Calculated properties

Within PBEsol, In2Ga4P3Sb3 (space group #156) is found to have a mean atomic volume of 26.0 Å^3/atom.
Within PBEsol, KTlTeSe4 (space group #8) is found to have a mean atomic volume of 28.6 Å^3/atom.
ordered Sn0.125Ge0.25Si0.625 (space group #25) was studied in OFR2, where its mean atomic volume equals 22.1 Å^3/atom.
Within mBEEF, alpha-PbO2-type titania (ε_[010] = +2.4%, uniaxial) is found to have a mean atomic volume of 10.3 Å^3/atom. Measurements on unstrained TiO2 (P42/mnm) find a volume of 10.39 Å³/atom (diffraction).